Relaxed structures from a DFT study of Pt on Ti's site in Pb2ZrTiO6 (R3m)

They can include metastable forms and reference structures, such as a clean host or a free molecule. Learned potentials proposed many of the starting structures, and made any amorphous part.

A periodic cell (O36Pb12PtTi5Zr6, charge -2), relaxed in r2SCAN with forces of up to 0.36 eV/Å left:
60
Lattice="5.7339 -6.621 -4.7477 -2.867 8.2762 -4.7477 5.7339 6.621 4.7477" pbc="T T T"
O 4.116 2.62 -7.618
O 3.037 0.035 -7.509
Pt 2.847 1.686 -6.3
O 5.642 -1.678 -5.3
O 5.063 1.003 -5.302
O 4.413 5.711 -5.251
O 1.521 5.957 -5.286
O 7.256 6.079 -5.278
O 2.706 3.395 -5.207
Pb 2.878 -1.477 -4.863
Pb 5.701 3.257 -4.917
Pb 0.085 3.338 -4.828
Zr 2.898 4.987 -3.875
Zr 8.592 5.001 -3.905
Zr 5.818 -0.012 -3.814
O 6.833 8.716 -3.382
O 4.009 9.303 -2.952
O 7.191 -1.278 -2.935
O 4.153 -0.716 -2.887
O 0.201 1.765 -2.872
O 7.008 4.254 -2.893
O 3.085 -3.222 -2.818
O 6.02 1.706 -2.757
O 4.299 3.892 -2.842
O 1.329 4.224 -2.832
O 3.078 6.739 -2.82
O 1.342 8.813 -2.8
Pb 8.565 1.75 -2.576
Pb 2.828 1.711 -2.503
Pb -0.07 6.666 -2.483
Pb 5.853 6.733 -2.54
Pb 5.636 -3.344 -2.45
Ti 2.837 -1.644 -1.513
Ti 8.539 -1.598 -1.535
Ti -0.003 3.355 -1.522
Ti 5.713 3.367 -1.534
Ti 2.917 8.252 -1.491
O 8.241 0.092 -0.803
O 2.797 0.007 -0.571
O 10.14 2.372 -0.595
O 1.522 2.593 -0.567
O 7.284 2.787 -0.634
O 4.547 7.741 -0.63
O 2.669 9.975 -0.586
O 4.438 2.345 -0.499
O 5.558 4.963 -0.529
O 4.403 12.331 -0.524
O 7.278 7.252 -0.424
O 1.905 7.24 -0.321
Pb 11.308 0.107 -0.169
Pb 5.619 0.007 -0.081
Pb 2.881 4.955 -0.113
Zr 8.44 1.781 0.758
Zr 5.741 6.641 0.835
Zr 2.839 1.646 0.865
O 4.118 5.917 1.834
O 4.335 10.602 1.846
O 7.179 5.603 1.898
O 3.154 3.324 1.957
Pb 5.621 3.338 2.27

A periodic cell (O36Pb12PtTi5Zr6, charge -1, atomic moments summing to 1 μB), relaxed in r2SCAN with forces of up to 0.23 eV/Å left:
60
Lattice="5.7339 -6.621 -4.7477 -2.867 8.2762 -4.7477 5.7339 6.621 4.7477" pbc="T T T"
O 4.251 2.445 -7.596
Pt 2.841 1.644 -6.344
O 5.799 -1.664 -5.298
O 4.3 0.707 -5.293
O 7.097 5.72 -5.291
O 4.254 5.984 -5.269
O 3.121 3.551 -5.211
O 1.352 5.773 -5.238
Pb 5.518 3.274 -4.825
Zr 5.701 0.001 -3.89
Zr 8.527 4.825 -3.949
Zr 2.829 5.011 -3.816
O 8.751 6.605 -3.075
O 5.559 1.773 -2.886
O 4.254 9.064 -2.925
O 4.191 -0.892 -2.834
O 7.239 -0.785 -2.846
O 1.41 4.01 -2.82
O 7.145 3.979 -2.788
O 4.458 4.264 -2.82
O 2.895 6.794 -2.848
O 1.548 9.141 -2.815
O 7.21 9.142 -2.779
Pb -0.259 6.475 -2.518
Pb 5.885 -3.33 -2.393
Pb 2.849 1.635 -2.448
Pb 8.576 1.602 -2.447
Pb 5.644 6.647 -2.429
Ti 2.901 -1.686 -1.519
Ti 8.637 -1.662 -1.487
Ti -0.009 3.287 -1.485
Ti 5.723 3.316 -1.502
Ti 2.795 8.24 -1.518
O 8.632 0.028 -0.573
O 7.076 2.371 -0.559
O 4.225 2.522 -0.563
O 9.971 2.563 -0.591
O 4.283 7.384 -0.588
O 3.065 9.918 -0.608
O 4.254 12.45 -0.624
O 2.77 0.003 -0.542
O 1.372 2.433 -0.543
O 5.777 4.913 -0.497
O 7.113 7.39 -0.48
O 1.461 7.512 -0.472
Pb 0.194 -0.169 -0.174
Pb 5.883 0.031 -0.082
Pb 8.525 5.099 -0.073
Pb 5.739 9.891 -0.051
Pb 2.8 4.974 -0.027
Zr 8.685 1.669 0.846
Zr 2.906 1.644 0.876
Zr 5.695 6.62 0.868
O 4.469 10.8 1.833
O 2.683 3.422 1.891
O 8.457 3.435 1.865
O 4.184 5.716 1.893
O 7.224 5.805 1.913
O 5.629 8.377 1.892
Pb 5.922 3.219 2.221

A periodic cell (O36Pb12PtTi5Zr6, charge -1, atomic moments summing to 1 μB), relaxed in r2SCAN with forces of up to 0.26 eV/Å left:
60
Lattice="5.7339 -6.621 -4.7477 -2.867 8.2762 -4.7477 5.7339 6.621 4.7477" pbc="T T T"
O 4.271 2.508 -7.51
Pt 2.851 1.697 -6.338
O 5.741 -1.708 -5.252
O 1.485 5.895 -5.268
O 7.243 5.915 -5.302
O 4.41 0.605 -5.182
O 2.723 3.399 -5.235
O 4.379 5.767 -5.236
Pb 3.05 -1.422 -4.844
Pb 0.081 3.309 -4.789
Pb 5.681 3.308 -4.771
Zr 2.85 4.989 -3.87
Zr 8.59 4.971 -3.879
Zr 5.835 0.015 -3.818
O 7.071 8.96 -3.082
O 6.999 4.153 -2.895
O 1.543 9.111 -2.878
O 3.002 -3.222 -2.772
O 7.298 -0.997 -2.845
O 4.313 -0.92 -2.82
O 5.696 1.759 -2.832
O 4.298 4.023 -2.835
O 1.296 4.145 -2.841
O 2.871 6.75 -2.84
O 8.655 6.69 -2.826
O 4.215 9.072 -2.842
Pb 3.026 1.733 -2.451
Pb 8.794 1.673 -2.498
Pb 5.711 6.836 -2.484
Pb 5.546 -3.25 -2.441
Pb -0.07 6.584 -2.377
Ti 2.814 -1.643 -1.484
Ti 8.553 -1.644 -1.501
Ti 0.037 3.315 -1.482
Ti 5.765 3.382 -1.51
Ti 2.858 8.278 -1.492
O 8.621 0.035 -0.624
O 1.471 2.503 -0.563
O 7.155 2.547 -0.589
O 10.06 2.453 -0.571
O 2.778 9.975 -0.564
O 2.974 0.027 -0.54
O 4.319 2.495 -0.547
O 5.623 4.979 -0.52
O 1.472 7.449 -0.521
O 4.286 7.507 -0.534
O 7.094 7.451 -0.533
O 4.371 12.422 -0.48
Pb 11.21 -0.032 -0.163
Pb 5.574 -0.005 -0.058
Pb 2.999 4.954 -0.06
Zr 8.478 1.771 0.823
Zr 2.798 1.64 0.861
Zr 5.813 6.615 0.865
O 3.074 3.411 1.894
O 4.233 5.845 1.892
O 7.315 5.768 1.921
O 5.67 8.388 1.886
O 4.334 10.714 1.933
Pb 5.532 3.23 2.275

A periodic cell (O78Pb26PtTi12Zr13, charge -1, atomic moments summing to 1 μB), relaxed in r2SCAN with forces of up to 0.10 eV/Å left:
130
Lattice="11.4679 -3.3105 4.7477 8.6009 1.6552 -9.4954 2.867 8.2762 9.4954" pbc="T T T"
O 9.978 2.494 -7.549
Pt 8.583 1.678 -6.355
O 7.097 0.811 -5.282
O 12.956 0.799 -5.281
O 8.48 3.4 -5.273
O 10.171 0.6 -5.223
Pb 11.451 3.302 -4.765
Zr 17.096 0.086 -3.918
Zr 8.603 4.969 -3.866
Zr 11.506 0.007 -3.809
O 18.607 -0.899 -3.108
O 13.026 -0.956 -2.858
O 15.683 -0.883 -2.86
O 5.738 1.769 -2.871
O 7.06 4.136 -2.859
O 10.117 4.069 -2.869
O 12.801 4.114 -2.883
O 11.53 1.758 -2.826
O 17.235 1.774 -2.843
Pb 8.585 1.662 -2.432
Pb 14.329 1.732 -2.407
Pb 11.44 6.651 -2.429
Ti 14.332 -1.635 -1.494
Ti 5.723 3.317 -1.498
Ti 11.467 3.329 -1.485
Ti 17.199 3.336 -1.504
O 2.871 0.009 -0.575
O 8.622 0.015 -0.588
O 14.316 0.013 -0.568
O 4.311 2.463 -0.56
O 7.198 2.493 -0.604
O 10.044 2.492 -0.579
O 12.931 2.539 -0.561
O 15.777 2.497 -0.566
O 18.661 2.591 -0.552
O 11.433 4.992 -0.56
O 17.155 5.006 -0.603
O 12.922 7.42 -0.568
O 10.072 7.538 -0.547
Pb 5.697 -0.005 -0.034
Pb 11.467 0.001 -0.01
Pb 17.298 -0.035 -0.039
Pb 8.6 4.945 -0.018
Pb 14.353 4.96 -0.018
Zr 14.351 1.647 0.889
Zr 2.828 1.652 0.873
Zr 8.589 1.651 0.867
Zr 11.474 6.626 0.887
Zr 17.2 6.627 0.873
O 18.714 5.699 1.841
O 11.497 -1.552 1.867
O 4.377 0.767 1.86
O 7.064 0.811 1.855
O 10.13 0.79 1.856
O 12.815 0.799 1.873
O 15.85 0.781 1.908
O 2.912 3.415 1.864
O 8.639 3.406 1.852
O 14.377 3.409 1.87
O 20.149 3.414 1.898
O 7.253 5.708 1.886
O 15.698 5.734 1.873
O 9.954 5.75 1.888
O 13.002 5.755 1.907
O 11.509 8.345 1.905
Pb 14.357 -1.666 2.318
Pb 8.577 -1.641 2.283
Pb 5.685 3.279 2.309
Pb 11.428 3.323 2.32
Pb 17.177 3.289 2.311
Pb 8.574 8.387 2.308
Pb 14.286 8.253 2.382
Ti 5.698 0.007 3.232
Ti 11.465 0.016 3.249
Ti 8.589 4.993 3.246
Ti 20.047 4.966 3.236
Ti 14.345 4.952 3.258
O 7.177 -0.786 4.115
O 10.023 -0.829 4.12
O 20.035 6.655 4.099
O 12.908 -0.812 4.177
O 17.211 1.637 4.2
O 5.672 1.666 4.161
O 11.454 1.659 4.179
O 7.187 4.081 4.164
O 10.03 4.105 4.162
O 12.921 4.117 4.187
O 15.808 4.102 4.163
O 18.652 4.121 4.18
O 4.308 4.153 4.166
O 14.462 6.548 4.23
O 8.555 6.595 4.21
Pb 14.315 1.656 4.726
Pb 8.62 1.767 4.692
Pb 17.143 6.572 4.704
Pb 5.764 6.651 4.72
Pb 11.522 6.791 4.702
Zr 5.725 3.33 5.613
Zr 17.209 3.292 5.637
Zr 11.473 3.358 5.627
Zr 8.616 8.284 5.62
O 7.222 2.407 6.61
O 12.959 2.403 6.624
O 9.921 2.476 6.599
O 15.662 2.462 6.621
O 17.241 5.041 6.626
O 5.782 5.076 6.614
O 4.384 7.379 6.628
O 7.073 7.434 6.629
O 10.146 7.416 6.624
O 11.476 5.067 6.653
O 12.864 7.35 6.666
Pb 11.426 0.01 7.084
Pb 8.603 5.008 7.059
Pb 14.35 4.987 7.06
Ti 14.326 1.662 7.991
Ti 5.724 6.626 8.007
Ti 11.483 6.613 8.001
O 12.917 0.814 8.926
O 14.309 3.309 8.924
O 7.185 5.827 8.921
O 10.04 5.795 8.926
O 12.905 5.795 8.948
O 15.771 5.772 8.922
O 18.622 5.785 8.937
Pb 11.484 3.316 9.455
Zr 14.346 4.967 10.371
O 12.829 4.107 11.377
O 8.623 6.725 11.362
Pb 14.165 4.981 14.109

A periodic cell (O36Pb12PtTi5Zr6, charge -1, atomic moments summing to 1 μB), relaxed in r2SCAN:
60
Lattice="5.7339 -6.621 -4.7477 -2.867 8.2762 -4.7477 5.7339 6.621 4.7477" pbc="T T T"
O 4.167 2.57 -7.592
Pt 2.855 1.659 -6.364
O 5.676 -1.734 -5.251
O 2.653 3.377 -5.279
O 1.519 5.935 -5.279
O 7.272 5.941 -5.301
O 4.567 0.795 -5.234
O 4.417 5.684 -5.244
Pb 2.964 -1.463 -4.84
Pb 0.076 3.302 -4.797
Pb 5.714 3.27 -4.805
Zr 2.871 4.957 -3.877
Zr 8.617 4.956 -3.886
Zr 5.793 -0.011 -3.826
O 7.008 8.845 -3.081
O 7.256 -1.08 -2.858
O 4.289 3.908 -2.852
O 6.99 4.205 -2.901
O 1.405 8.876 -2.863
O 4.094 9.173 -2.869
O 3.07 -3.251 -2.799
O 4.213 -0.819 -2.842
O 5.925 1.734 -2.83
O 1.287 4.184 -2.85
O 8.728 6.637 -2.8
O 3.012 6.701 -2.846
Pb 5.595 -3.303 -2.452
Pb 2.871 1.694 -2.464
Pb 8.629 1.701 -2.48
Pb 5.767 6.658 -2.492
Pb 0.022 6.667 -2.402
Ti 2.827 -1.657 -1.495
Ti 8.555 -1.66 -1.507
Ti 0.006 3.312 -1.5
Ti 5.73 3.325 -1.515
Ti 2.895 8.271 -1.496
O 2.83 -0.002 -0.571
O 8.515 0.017 -0.639
O 10.119 2.347 -0.56
O 1.523 2.557 -0.583
O 7.245 2.616 -0.616
O 5.59 4.947 -0.561
O 4.377 7.566 -0.554
O 2.692 9.925 -0.562
O 4.386 2.373 -0.536
O 1.593 7.279 -0.516
O 7.22 7.287 -0.502
O 4.403 12.298 -0.513
Pb 11.235 0.029 -0.166
Pb 2.904 4.971 -0.065
Pb 5.595 -0.039 -0.046
Zr 8.471 1.73 0.838
Zr 2.82 1.642 0.861
Zr 5.768 6.613 0.853
O 3.092 3.362 1.917
O 7.219 5.607 1.903
O 4.214 5.807 1.88
O 5.873 8.345 1.893
O 4.302 10.561 1.915
Pb 5.595 3.368 2.278

A periodic cell (O36Pb12PtTi5Zr6, charge +4), relaxed in HSE06 with forces of up to 0.20 eV/Å left:
60
Lattice="5.7339 -6.621 -4.7477 -2.867 8.2762 -4.7477 5.7339 6.621 4.7477" pbc="T T T"
O 4.378 2.116 -7.667
O 1.64 2.672 -7.549
Pt 2.926 1.702 -6.36
O 4.037 6.012 -5.351
O 5.971 -1.676 -5.265
O 4.227 0.634 -5.254
O 3.592 3.291 -5.314
O 1.039 5.203 -5.238
O 6.781 5.197 -5.249
O 1.297 1.476 -5.112
Pb 0.041 3.293 -4.583
Pb 5.764 3.271 -4.603
Zr 2.887 5.02 -3.878
Zr 8.646 5.012 -3.868
Zr 5.608 -0.037 -3.836
O 7.255 3.794 -2.964
O 4.571 4.297 -2.957
O 1.562 -0.695 -2.866
O 7.307 -0.728 -2.873
O 5.519 1.783 -2.868
O 1.505 3.795 -2.948
O -1.168 4.333 -2.9
O 4.319 8.865 -2.886
O 1.654 9.244 -2.857
O 2.687 6.675 -2.79
O 8.292 6.677 -2.774
O 4.306 -1.083 -2.746
Pb 2.74 1.633 -2.628
Pb 8.501 1.64 -2.577
Pb 5.828 -3.3 -2.538
Pb 5.716 6.587 -2.524
Pb 0.01 6.675 -2.455
Ti 2.789 -1.682 -1.501
Ti 8.509 -1.67 -1.501
Ti 3.004 8.308 -1.53
Ti -0.019 3.303 -1.424
Ti 5.727 3.268 -1.426
O 1.321 2.29 -0.602
O 7.073 2.331 -0.554
O 5.963 4.989 -0.576
O 4.025 12.667 -0.595
O 3.001 -0.169 -0.496
O 8.733 -0.176 -0.476
O 4.269 2.626 -0.525
O 9.987 2.614 -0.543
O 4.121 7.242 -0.532
O 3.636 9.93 -0.521
O 1.308 8.151 -0.433
Pb 0.103 0.056 -0.195
Pb 5.814 0.073 -0.097
Pb 8.527 4.9 -0.055
Pb 2.766 4.865 -0.044
Zr 2.945 1.609 0.858
Zr 8.668 1.634 0.884
Zr 5.623 6.547 0.892
O 2.573 3.352 1.813
O 8.306 3.386 1.828
O 5.453 8.408 1.802
O 4.318 5.537 2.003
Pb 5.798 3.276 2.221

A periodic cell (O36Pb12PtTi5Zr6, charge +3, net moment 3 μB), relaxed in HSE06 with forces of up to 0.29 eV/Å left:
60
Lattice="5.7339 -6.621 -4.7477 -2.867 8.2762 -4.7477 5.7339 6.621 4.7477" pbc="T T T"
O 4.271 2.249 -7.597
O 1.606 2.565 -7.567
Pt 2.856 1.632 -6.405
O 4.126 0.693 -5.354
O 5.843 -1.626 -5.336
O 3.015 3.188 -5.329
O 1.385 5.699 -5.333
O 7.119 5.724 -5.3
O 4.276 5.838 -5.3
Pb 2.907 -1.625 -4.691
Pb 5.724 3.343 -4.698
Zr 2.865 5.017 -3.862
Zr 8.602 4.952 -3.874
Zr 5.835 0 -3.842
O 4.314 -0.98 -2.893
O 5.595 1.758 -2.885
O 1.386 4.022 -2.907
O 7.099 4.008 -2.892
O 4.411 4.181 -2.864
O 8.396 6.757 -2.877
O 4.264 8.972 -2.864
O 1.569 9.136 -2.875
O 7.294 -0.828 -2.833
O 2.733 6.7 -2.833
Pb 5.659 -3.124 -2.471
Pb 2.902 1.653 -2.441
Pb 8.686 1.694 -2.413
Pb 0.174 6.595 -2.421
Pb 5.638 6.572 -2.434
Ti 8.602 -1.672 -1.452
Ti 2.839 -1.649 -1.461
Ti 0.021 3.307 -1.476
Ti 5.747 3.301 -1.471
Ti 2.883 8.326 -1.46
O 2.937 -0.002 -0.58
O 1.383 2.416 -0.557
O 10.019 2.572 -0.555
O 5.783 4.957 -0.57
O 4.253 7.406 -0.56
O 7.137 7.549 -0.612
O 1.372 7.564 -0.568
O 8.738 -0.008 -0.54
O 7.114 2.407 -0.544
O 4.266 2.529 -0.548
O 2.954 9.949 -0.546
O 4.247 12.538 -0.548
Pb 5.731 0.083 -0.024
Pb 2.915 4.908 -0.014
Pb 5.717 9.931 0.028
Zr 2.875 1.659 0.889
Zr 8.583 1.655 0.879
Zr 5.716 6.606 0.886
O 8.538 3.43 1.842
O 2.828 3.404 1.873
O 4.302 5.679 1.918
O 7.316 5.836 1.866
O 5.639 8.362 1.902
O 4.417 10.766 1.85
Pb 5.673 3.316 2.296
Pb 5.72 6.608 4.54

A periodic cell (O36Pb12PtTi5Zr6, charge +2, net moment 2 μB), relaxed in HSE06 with forces of up to 0.23 eV/Å left:
60
Lattice="5.7339 -6.621 -4.7477 -2.867 8.2762 -4.7477 5.7339 6.621 4.7477" pbc="T T T"
O 4.204 2.412 -7.582
Pt 2.864 1.656 -6.386
O 5.773 -1.663 -5.312
O 4.233 0.778 -5.339
O 2.971 3.247 -5.288
O 1.413 5.766 -5.328
O 4.305 5.803 -5.31
O 7.161 5.79 -5.312
Pb 2.892 -1.601 -4.705
Pb 5.713 3.318 -4.737
Zr 5.794 0.013 -3.852
Zr 2.861 4.956 -3.884
Zr 8.589 4.966 -3.865
O 4.259 -0.906 -2.882
O 5.66 1.767 -2.868
O 1.34 4.102 -2.873
O 7.1 4.054 -2.87
O 4.418 4.184 -2.852
O 2.85 6.692 -2.874
O 8.539 6.757 -2.884
O 1.522 9.057 -2.87
O 4.218 9.051 -2.865
O 7.233 -0.888 -2.84
O 7.27 9.13 -2.809
Pb 5.761 -3.15 -2.454
Pb 5.571 6.518 -2.461
Pb 2.894 1.603 -2.432
Pb 8.665 1.737 -2.417
Pb 0.135 6.557 -2.438
Ti 2.856 -1.66 -1.472
Ti 8.618 -1.651 -1.464
Ti 0.027 3.31 -1.476
Ti 5.747 3.297 -1.472
Ti 2.873 8.304 -1.474
O 2.883 0.002 -0.578
O 1.408 2.449 -0.567
O 7.148 2.454 -0.554
O 10.044 2.481 -0.563
O 5.754 4.968 -0.569
O 4.289 7.433 -0.583
O 1.42 7.475 -0.569
O 7.227 7.472 -0.605
O 2.89 9.933 -0.551
O 4.295 12.441 -0.563
O 8.68 -0.012 -0.541
O 4.293 2.507 -0.543
Pb 5.736 0.025 -0.003
Pb 2.889 4.917 -0.009
Pb 5.696 9.951 0.01
Zr 2.88 1.65 0.882
Zr 8.589 1.668 0.887
Zr 5.703 6.606 0.884
O 8.549 3.438 1.845
O 2.848 3.4 1.869
O 4.245 5.728 1.899
O 7.262 5.801 1.881
O 5.701 8.365 1.866
O 4.368 10.715 1.873
Pb 5.744 3.311 2.311
Pb 5.676 6.636 4.582

A periodic cell (O36Pb12PtTi5Zr6), relaxed in HSE06 with forces of up to 0.13 eV/Å left:
60
Lattice="5.7339 -6.621 -4.7477 -2.867 8.2762 -4.7477 5.7339 6.621 4.7477" pbc="T T T"
O 4.221 2.438 -7.624
Pt 2.862 1.646 -6.393
O 5.78 -1.68 -5.316
O 4.297 0.742 -5.325
O 2.942 3.315 -5.273
O 1.353 5.776 -5.278
O 4.266 5.833 -5.333
O 7.098 5.778 -5.287
Pb 5.635 3.277 -4.762
Zr 5.687 -0.007 -3.882
Zr 8.567 4.926 -3.895
Zr 2.853 4.953 -3.883
O 4.175 -0.899 -2.852
O 7.201 -0.852 -2.878
O 5.653 1.746 -2.882
O 4.419 4.149 -2.874
O 2.887 6.716 -2.876
O 8.594 6.701 -2.879
O 4.228 9.071 -2.911
O 7.121 4.017 -2.847
O 1.384 4.053 -2.845
O 1.534 9.085 -2.845
O 7.22 9.104 -2.792
Pb 2.848 1.669 -2.457
Pb 5.917 -3.308 -2.443
Pb 8.544 1.634 -2.424
Pb -0.069 6.468 -2.439
Pb 5.654 6.609 -2.42
Ti 2.909 -1.678 -1.51
Ti 8.645 -1.655 -1.487
Ti -0.016 3.275 -1.486
Ti 5.728 3.306 -1.488
Ti 2.82 8.253 -1.496
O 2.768 -0.001 -0.565
O 8.55 -0.004 -0.563
O 1.361 2.426 -0.57
O 7.098 2.429 -0.562
O 4.249 2.499 -0.577
O 9.991 2.51 -0.59
O 5.743 4.935 -0.558
O 4.286 7.428 -0.603
O 2.95 9.934 -0.573
O 4.233 12.501 -0.572
O 7.163 7.409 -0.529
O 1.463 7.465 -0.533
Pb 0.223 -0.092 -0.2
Pb 5.881 -0.004 -0.027
Pb 2.804 4.968 -0.004
Pb 8.52 5.101 -0.041
Pb 5.752 9.899 -0.018
Zr 2.931 1.634 0.872
Zr 8.669 1.666 0.875
Zr 5.699 6.629 0.859
O 2.74 3.402 1.86
O 8.451 3.407 1.9
O 4.182 5.748 1.887
O 7.199 5.784 1.885
O 5.658 8.383 1.867
O 4.427 10.804 1.856
Pb 5.923 3.237 2.275

A periodic cell (O36Pb12PtTi5Zr6, charge -1, net moment 1 μB), relaxed in HSE06 with forces of up to 0.13 eV/Å left:
60
Lattice="5.7339 -6.621 -4.7477 -2.867 8.2762 -4.7477 5.7339 6.621 4.7477" pbc="T T T"
O 4.423 2.275 -7.846
Pt 2.868 1.651 -6.376
O 5.806 -1.685 -5.33
O 4.278 0.706 -5.278
O 3.011 3.379 -5.309
O 7.079 5.743 -5.264
O 1.362 5.762 -5.287
O 4.235 5.886 -5.316
Pb 2.806 -1.524 -4.78
Pb 5.638 3.288 -4.764
Pb 3.006 8.24 -4.756
Zr 5.69 -0.008 -3.888
Zr 2.86 4.959 -3.879
Zr 8.58 4.952 -3.882
O 4.2 -0.982 -2.894
O 7.237 -0.835 -2.905
O 5.665 1.727 -2.896
O 1.385 3.979 -2.891
O 4.411 4.12 -2.886
O 2.806 6.704 -2.874
O 4.307 8.949 -2.865
O 1.606 9.103 -2.895
O 7.276 9.133 -2.868
O 7.123 3.988 -2.84
O 8.519 6.642 -2.82
Pb 2.884 1.723 -2.46
Pb 5.905 -3.307 -2.412
Pb 8.532 1.696 -2.418
Pb -0.056 6.656 -2.443
Pb 5.706 6.723 -2.373
Ti 2.927 -1.654 -1.503
Ti 8.654 -1.645 -1.472
Ti -0.025 3.31 -1.487
Ti 5.752 3.345 -1.5
Ti 2.821 8.269 -1.486
O 2.896 0.005 -0.662
O 4.254 2.503 -0.654
O 8.592 0.002 -0.576
O 1.375 2.404 -0.605
O 9.981 2.553 -0.566
O 1.373 7.494 -0.594
O 2.941 9.918 -0.572
O 4.237 12.506 -0.55
O 7.106 2.416 -0.55
O 5.714 4.89 -0.526
O 4.13 7.331 -0.519
O 6.876 7.421 -0.493
Pb 0.229 0.03 -0.129
Pb 2.803 5.034 -0.009
Pb 5.759 9.878 0.008
Zr 3.005 1.701 0.832
Zr 8.655 1.673 0.873
Zr 5.666 6.618 0.914
O 2.706 3.365 1.899
O 8.425 3.383 1.909
O 4.166 5.621 1.908
O 7.195 5.743 1.88
O 5.579 8.352 1.913
O 4.406 10.755 1.864
Pb 5.928 3.35 2.321

A periodic cell (O36Pb12PtTi5Zr6, charge -2), relaxed in HSE06 with forces of up to 0.22 eV/Å left:
60
Lattice="5.7339 -6.621 -4.7477 -2.867 8.2762 -4.7477 5.7339 6.621 4.7477" pbc="T T T"
O 4.481 2.652 -7.094
Pt 3.237 1.902 -5.671
O 4.342 0.254 -5.49
O 2.337 3.666 -5.459
O 7.201 5.826 -5.4
O 5.877 -1.75 -5.265
O 4.379 5.726 -5.285
O 1.506 6.059 -5.307
O 1.563 0.89 -5.031
Pb 2.94 -1.522 -4.793
Pb 0.046 3.301 -4.792
Pb 5.747 3.321 -4.775
Zr 5.807 -0.025 -3.916
Zr 8.588 4.864 -3.921
Zr 2.857 5.033 -3.875
O 8.543 6.675 -3.125
O 7.142 9.054 -3.122
O 4.175 -0.779 -2.907
O 5.616 1.731 -2.93
O 4.284 4.026 -2.89
O 1.339 4.086 -2.878
O 2.823 6.774 -2.871
O 1.598 9.203 -2.923
O 2.995 -3.221 -2.794
O 7.245 -0.909 -2.846
O 7.041 4.129 -2.83
O 4.251 9.071 -2.843
Pb -0.179 6.42 -2.565
Pb 5.462 -3.312 -2.514
Pb 8.779 1.526 -2.483
Pb 3.095 1.721 -2.476
Pb 6.242 7.004 -2.441
Ti 8.531 -1.679 -1.509
Ti 2.801 -1.614 -1.453
Ti 0.038 3.27 -1.452
Ti 5.741 3.398 -1.493
Ti 2.912 8.208 -1.503
O 8.612 -0.005 -0.623
O 4.267 2.518 -0.577
O 7.066 2.475 -0.594
O 9.988 2.526 -0.609
O 2.832 9.938 -0.607
O 1.364 2.432 -0.457
O 5.679 4.947 -0.483
O 1.459 7.501 -0.534
O 4.299 7.508 -0.523
O 4.421 12.358 -0.5
O 2.841 0.011 -0.441
Pb 11.274 -0.087 -0.083
Pb 5.573 0.029 -0.043
Pb 2.962 4.933 -0.045
Zr 8.477 1.749 0.815
Zr 2.774 1.633 0.943
Zr 5.786 6.622 0.911
O 3.035 3.483 1.806
O 4.174 5.89 1.868
O 5.609 8.389 1.909
O 7.204 5.719 1.987
O 4.375 10.844 1.964
Pb 5.55 3.174 2.249

A periodic cell (O36Pb12PtTi5Zr6, charge +1, net moment 1 μB), relaxed in HSE06 with forces of up to 0.20 eV/Å left:
60
Lattice="5.7339 -6.621 -4.7477 -2.867 8.2762 -4.7477 5.7339 6.621 4.7477" pbc="T T T"
O 4.194 2.431 -7.611
Pt 2.866 1.655 -6.388
O 4.301 0.817 -5.372
O 5.767 -1.663 -5.32
O 2.957 3.315 -5.273
O 1.356 5.784 -5.285
O 4.266 5.841 -5.324
O 7.101 5.779 -5.285
Pb 5.657 3.273 -4.764
Zr 5.712 -0.007 -3.873
Zr 2.847 4.938 -3.887
Zr 8.564 4.937 -3.881
O 4.178 -0.884 -2.865
O 7.197 -0.859 -2.87
O 5.648 1.752 -2.874
O 4.43 4.178 -2.866
O 2.895 6.709 -2.875
O 8.586 6.71 -2.872
O 4.227 9.072 -2.903
O 7.124 4.015 -2.844
O 1.372 4.069 -2.843
O 1.526 9.076 -2.837
O 7.25 9.112 -2.777
Pb 5.917 -3.292 -2.451
Pb 2.845 1.629 -2.461
Pb -0.016 6.451 -2.455
Pb 5.58 6.534 -2.457
Pb 8.555 1.66 -2.422
Ti 2.911 -1.672 -1.507
Ti 8.638 -1.657 -1.476
Ti -0.011 3.274 -1.485
Ti 5.73 3.298 -1.485
Ti 2.826 8.262 -1.489
O 2.774 0.004 -0.567
O 8.567 0.001 -0.559
O 1.362 2.437 -0.561
O 7.112 2.449 -0.551
O 4.253 2.508 -0.557
O 9.978 2.543 -0.576
O 5.761 4.953 -0.567
O 4.309 7.436 -0.605
O 7.216 7.493 -0.556
O 2.952 9.934 -0.567
O 4.232 12.51 -0.583
O 1.464 7.467 -0.529
Pb 0.218 -0.118 -0.223
Pb 5.861 -0.015 -0.025
Pb 2.796 4.936 -0.017
Pb 8.537 4.971 -0.01
Pb 5.713 9.89 -0.015
Zr 2.933 1.638 0.872
Zr 8.66 1.64 0.877
Zr 5.666 6.605 0.872
O 4.426 10.802 1.848
O 2.739 3.399 1.868
O 8.461 3.426 1.864
O 4.186 5.735 1.892
O 7.207 5.817 1.869
O 5.651 8.379 1.871
Pb 5.894 3.238 2.283
